First-principles data

compound  space group  system  method  calculated bandgap [eV]  measured
orthorhombic osmium diboride  -  -1% (001) biaxial strain  rev-vdW-DF2  0.00  unstrained OsB2 (orthorhombic, Pmmn): band gap = 0 eV (metallic, no gap)
orthorhombic Rb₂PdF₃I  #38  -  LC-ωPBE  7.20  -